Calculations on CoVO3 (P-1) with r²SCAN+U yield an O₂ evolution overvoltage of 0.68 V, a free energy change from *OH to *O of 1.91 eV and a ΔG_OH* of 0.41 eV.

With r2SCAN, we obtain for a neutral vacancy on the N sublattice in Al5 C3 N1 (P63/mmc, hexagonal) a net moment change per monovacancy (ΔM_vac) of 0.00 μ_B.

Calculations on Ba2TaSbP2 (Pnma) with HSE06 yield a calculated energy gap of 0.56 eV.

With HSE06, we obtain for MgTa2O6 (Pbcn) a calculated direct band gap of 5.89 eV. When MgTa2O6 (P42/mnm) is measured, the optical gap is 4.28 eV (at an unstated temperature, from the absorption edge in transmission, on a single crystal).

Calculations on Mo1 Na2 O6 Th1 (Pna21, orthorhombic) with r2SCAN yield an average volume per atom of 15.2 Å³ per atom.

With r²SCAN+U, we obtain for Co2 Fe3 Li3 O8 (Im-3m, cubic) a mass density of 4.82 g/cm3 and an energy relative to the most stable decomposition products of 44 meV atom⁻¹.

With r²SCAN+rVV10, we obtain for NbVO5 (Pnma) a rigidity modulus of 30 GPa and a tensile modulus of 71 GPa.

Calculations on Mn1 Mo1 O4 (C2/m, monoclinic) with r²SCAN+U yield a rigidity modulus of 30 GPa and a tensile modulus of 83 GPa.